NbTiGe2 (space group Pmmm, no. 47) was studied in AM05, where its theoretical VBM–CBM gap equals 0.00 eV.

Tl3PBr6 (space group Fm-3m) (at 1.5 GPa) was studied in PBE0@PBE, where its theoretical VBM–CBM gap equals 1.30 eV.

Within PBE, HfTiV2O8 (space group P2) (+1.6% biaxial strain in the (001) plane) is found to have a longest center-to-vertex distance in the V coordination polyhedron of 2.031 Å and an out-of-plane strain normal to (001) of -1.890 %.

Within r2SCAN, CrSi2 (space group P6422, no. 181) (+2.4% uniaxial strain parallel to [0001]) (remark: without LO-TO splitting) is found to have a highest Γ-point phonon frequency of 477 cm⁻¹. In experiments on CrSi2 (P6222), the highest zone-centre phonon is 456 cm⁻¹ (the highest Raman-active mode, at 295 K, by Raman spectroscopy, on a single crystal).

AuAlSe2 (space group P-3m1, no. 164) was studied in LDA, where its E_form equals -0.29 eV/atom.

rock-salt TiN (space group Fm-3m, no. 225) was studied in revPBE, where its average volume per atom equals 9.8 Å^3/atom. In the lab, TiN (Fm-3m) shows a volume of 9.51 Å³/atom (diffraction).

Within MACE-MPA-0 (machine-learned potential), Ni4Pt2Si3 (space group Amm2) (+1% uniaxial strain along [010], other dimensions held) is found to have a total energy per atom referenced to zero strain of 1.058 meV/atom and a σ_uniaxial (tensile > 0) of 2.648 GPa.

Within PBE+U, rhombohedral BiFeO3 (space group R3c) (-1% uniaxial strain along [0001]) is found to have a maximum local spin moment of 4.122 Bohr magnetons. As measured, unstrained BiFeO3 (rhombohedrally distorted perovskite, R3c) has an ordered moment of 4.11 μB (single crystal, for Fe).